Calculated properties

Hf2ZrVO8 (Pmm2, no. 25) was studied in PET-OMat-S (machine-learned potential), where its mean atomic volume equals 11.0 Å³ per atom. Within DFT (PBE), InGaSb2 (P3m1, no. 156) is found to have a mean atomic volume of 33.2 Å³ per atom. ZrO2 (zirconia) (Pca2_1, no. 29) was studied in DFT (LDA), where its ρ equals 6.197 g/cm3. When ZrO2 (monoclinic, P21/c) is measured, the density is 5.83 g/cm³ (theoretical density). Within HSE06@PBE, In2AlGaO6 (Cm, no. 8) (-1.6% biaxial strain in the (001) plane) is found to have a calculated Eg^dir of 3.414 eV. Within optB88-vdW, Sr2Ti2Ir4Ga (C2/m, no. 12) is found to have a heat of formation of -0.59 eV atom⁻¹. In3GaN4 (Pm, no. 6) (+1% biaxial strain in the (001) plane) was studied in PBEsol+D3(BJ), where its mean atomic volume equals 14.5 Å³ per atom. SnSi2Ge3 (Imm2) (-1% uniaxial strain along [010]) was studied in DFT (PBEsol), where its calculated Eg^dir equals 0.506 eV. Within HSE06@PBE, Li2TaNbO6 (C2, no. 5) (+0.5% uniaxial strain along [010]) is found to have a calculated Eg^dir of 5.885 eV. Within DFT (PBE), Ba4HfO6 (R-3c, no. 167) (-0.5% biaxial strain in the (0001) plane) is found to have a calculated bandgap of 3.23 eV. Within Stillinger-Weber (force field), Hg8Se2Te3S3 (Pm, no. 6) is found to have a K0 of 51 GPa. G-phase Ti6Ni16Ge7 (+2.4% biaxial strain in the (110) plane) was studied in DFT (PBEsol), where its density of states N(E) averaged over approximately EF ± 0.4 eV equals 0.730 states/eV per atom, its E(ε) − E(0) equals 13.81 meV atom⁻¹ and its average in-plane stress (tensile positive) equals 7.101 GPa. beta-MnO2 (P42/mnm) (+2.4% biaxial strain in the (001) plane, other dimensions held) was studied in hybrid DFT (HSE06), where its magnetization M equals 0.00 μ_B/atom. GeSi3 (R3m, no. 160) (+3% biaxial strain in the (0001) plane) was studied in GFN1-xTB (tight binding) (remark: without LO-TO splitting), where its highest phonon wavenumber at q = 0 (without LO–TO splitting) equals 398 cm^-1. Experiment gives Si0.75Ge0.25 (diamond-type random alloy, Fd-3m) a highest zone-centre phonon of 502 cm⁻¹ (film, 300 K, Raman scattering). Sn3SeTe2 (P-3m1, no. 164) (-2.25% biaxial strain in the (0001) plane, other dimensions held) was studied in DFT (PBEsol), where its minimum optical phonon frequency ω_min at the Γ point (imaginary modes negative) equals 55.82 cm^-1. LaNiGa2 (Cmmm, no. 65) (at 12 GPa) was studied in DFT (PBEsol), where its density of states N(E) averaged over approximately EF ± 0.2 eV equals 0.691 states/eV per atom. Within DFT (PBE), LaRu4P12 (Im-3, no. 204) (-0.5% biaxial strain in the (001) plane) is found to have an E(ε) − E(0) of 0.806 meV atom⁻¹ and an average in-plane stress (tensile positive) of -1.645 GPa. Within TPSS, Ge3Si3N8 (R3, no. 146) is found to have a calculated Eg^dir of 3.110 eV. BiSmCuO4 (I4mm, no. 107) (+1.6% uniaxial strain along [100]) was studied in DFT (PBE), where its density of states N(E) averaged over approximately EF ± 0.2 eV equals 0.733 states/eV per atom, its spin polarisation near the Fermi level equals 86.53 %, its maximum local spin moment equals 4.947 μB, its E(ε) − E(0) equals 1.412 meV atom⁻¹ and its stress along the uniaxial loading direction (positive for tension) equals 2.052 GPa. Within DFT (r2SCAN), B2AsSb (R3m, no. 160) (-2% uniaxial strain along [0001]) is found to have a calculated Eg^dir of 1.555 eV. Within DFT (PBE), a free-standing 2D crystal of Nb3WS4Se4 (remark: doubtful: it includes the strain energy of another functional's geometry) is found to have a heat of formation of -0.88 eV atom⁻¹. Within SCAN, Pb3SiC2 (P3m1, no. 156) (at 0.5 GPa) is found to have a density of states N(E) averaged over approximately EF ± 0.2 eV of 0.266 states/eV per atom. Mg2CdZn3Se6 (P3m1, no. 156) was studied in MACE-MPA-0 (machine-learned potential), where its G_VRH equals 19.57 GPa, its Young's modulus (Voigt–Reuss–Hill average) equals 51.86 GPa, its elastic modulus C11 equals 76.52 GPa, its elastic modulus C12 equals 38.97 GPa, its elastic modulus C13 equals 30.35 GPa and its elastic modulus C33 equals 91.95 GPa. In2GaP2Sb (P3m1, no. 156) was studied in DFT (LDA) (remark: doubtful: it includes the strain energy of another functional's geometry), where its heat of formation equals -0.19 eV atom⁻¹. GaAlP2 (P3m1, no. 156) was studied in DFT (PBE) (remark: doubtful: it includes the strain energy of another functional's geometry), where its heat of formation equals -0.51 eV atom⁻¹.